DFT results

[DFT (PBE)] LuRe2SiC [Cmcm]: theoretical density = 12.65 g cm⁻³, average nearest-neighbour interatomic distance = 2.197 angstrom, lattice parameter along the a axis = 3.902 angstrom, b-axis lattice constant = 10.91 angstrom, c-axis length = 7.242 angstrom, mean bond length between the Lu site and its 17 nearest neighbours = 3.144 angstrom
[DFT (PBE)] orthorhombic MgGeN2 [Pna21], -0.75% biaxial strain in the (001) plane: frequency of the lowest Γ-point optical mode (negative values denote imaginary frequencies) = 157.2 cm^-1, relative permittivity ε_r (electronic contribution, averaged over directions) = 4.997, directionally averaged long-wavelength refractive index = 2.235
[PET-OMat-S (machine-learned potential)] InGaAl5As7 [Cm]: Voigt–Reuss–Hill shear modulus = 36.83 GPa, E_Hill = 92.40 GPa
[GW (G0W0@PBEsol)] rutile titanium(IV) oxide, +1% biaxial strain in (001), no Poisson relaxation: calculated smallest direct gap = 3.251 eV; vs experimental value: unstrained TiO2 (rutile, P42/mnm): smallest direct gap = 3.2 eV
[PBE+U] V3AgO6 [P2]: net magnetic moment μ = 0.40 Bohr magnetons per atom
[r2SCAN meta-GGA] lead(II) zirconate [Amm2]: V/N = 14.6 A^3/atom; vs experimental value: volume = 14.36 Å³/atom (diffraction)
[PBE+U] Ca6VCo3O12 [C2]: E_form = -2.61 eV per atom
[r2SCAN meta-GGA] TiNbAlC [P-3m1]: density of electronic states g(E) within roughly 0.4 eV on either side of the Fermi level = 0.339 states/eV per atom